Computed values

Within r²SCAN, a (131)-oriented surface of TiVIr$_2$ in Cmcm is found to have an E$_{vac}$ − E$_F$ of 4.13 eV.
Zn$_\text{i}$ in orthorhombic lanthanum yttrium oxide was studied in the study of a defect (r2SCAN, against HSE06's band edges), where its formation energy of the defect with the Fermi level at mid-gap, under growth conditions that favour it equals 2.37 eV and its energy to form the interstitial from its elemental reservoir at a mid-gap Fermi level equals 2.37 eV.
Within r2SCAN+rVV10, NaC6H3O5N2·H2O in C2 is found to have a shear modulus of 11 GPa and a Young's modulus of 28 GPa.
A (31-1)-oriented surface of Sr$_2$YAg$_5$S$_6$ in C2/m was studied in r²SCAN, where its ionization potential (IP) equals 4.84 eV.
Within G0W0 from r2SCAN (with r2SCAN's spin-orbit coupling added), Mg$_2$ZnSe$_2$S in Cmc2$_1$ is found to have a minimum vertical band gap from one-shot GW with spin-orbit coupling of 4.19 eV and a calculated minimum direct gap minus fundamental gap from G0W0 with spin-orbit coupling of 0.00 eV.
Within r2SCANh, BiMg$_2$VO$_6$ in Cmcm is found to have a calculated bandgap of 4.62 eV.
Within r²SCAN, S$_\text{i}$ in GaSi$_3$C$_3$N in Pm is found to have a relaxation volume of one S interstitial of 18.7 Å³ and a change in total cell magnetisation on addition of one sulfur atom of 0.00 Bohr magnetons.
When KSr4(BO3)3 (Ama2) is measured, the volume is 13.40 Å³/atom (295 K, diffraction). KSr$_4$(BO$_3$)$_3$ in Ama2 was studied in r²SCAN, where its volume equals 13.4 A^3/atom.
In experiments on SrAl2O4 (P21), the volume is 13.71 Å³/atom (diffraction). Within r2SCANh, monoclinic strontium aluminate is found to have a volume of 13.6 A^3/atom.
A (001)-oriented surface of Ba$_{16}$Zr$_{12}$Ti$_3$GeO$_{48}$ in Fm-3m was studied in r²SCAN, where its surface formation energy equals 1.14 J/m2.
Within HSE, iron phosphate (FePO$_4$) in Cmcm is found to have a magnetic moment of 0.00 μB per atom.
A (01-12)-oriented surface of Eu$_2$In$_3$Al in P3m1 was studied in r²SCAN, where its surface formation energy equals 0.83 J/m2.
CaY$_2$Te$_4$ in P2/m was studied in DD-r2SCANH with spin-orbit coupling, where its calculated bandgap equals 1.33 eV.
Within RPBE, the (10-1) surface of Eu2Zn2As3 in C2/m is found to have a nitrogen adsorption energy calculated with the RPBE functional of 1.36 eV.
Within r²SCAN, Ce$_3$Rh$_7$Sb$_4$ in C2/m is found to have a specific surface energy of the easiest face in its most favourable termination of 0.80 J/m2.
BiAlSe$_3$ in P2$_1$/c was studied in HSE06+D3, where its calculated minimum direct band gap equals 2.14 eV, its calculated band gap with SOC equals 1.47 eV, its density equals 6.01 g/cm³ and its energy relative to competing phases equals 74 meV atom⁻¹.
ThRh2Si2 in I4/mmm was studied in r²SCAN, where its shear modulus equals 97 GPa and its Young's modulus equals 246 GPa.
Within r²SCAN, chalcopyrite CuGaTe2 in I-42d (elements: metals) is found to have a lowest antisite pair formation energy of 0.81 eV.
Within r2SCAN0, SrCrZr$_7$O$_{16}$ in P1 is found to have a calculated bandgap of 5.30 eV.
Within r²SCAN, Mg$_2$Rh$_3$Zn in Cmmm is found to have a shear modulus of 71 GPa and a Young's modulus of 183 GPa.
When Sm2Ti2O7 (Fd-3m) is measured, the band gap is 3.5 eV. Sm2Ti2O7 in Fd-3m was studied in HSE (remark: 4f levels left out), where its calculated minimum direct band gap equals 4.48 eV.
VMn in Pm-3m was studied in r²SCAN, where its density equals 6.68 g/cm³, its energy relative to competing phases equals -57 meV atom⁻¹, its cohesive energy equals 4.17 eV per atom and its electronic density of states at the Fermi level N(E$_F$) equals 0.62 per eV per atom.
A (110)-oriented surface of chalcopyrite copper aluminum ditelluride was studied in HSE06, as a correction to r2SCAN+rVV10, where its ionisation energy calculated with HSE06 equals 5.41 eV and its electron affinity (EA) from the HSE06 hybrid functional equals 3.16 eV.
Within r²SCAN, CeMn2Si2 in I4/mmm (remark: the magnetic order is undecided) is found to have a magnetic moment of 0.21 μB per atom.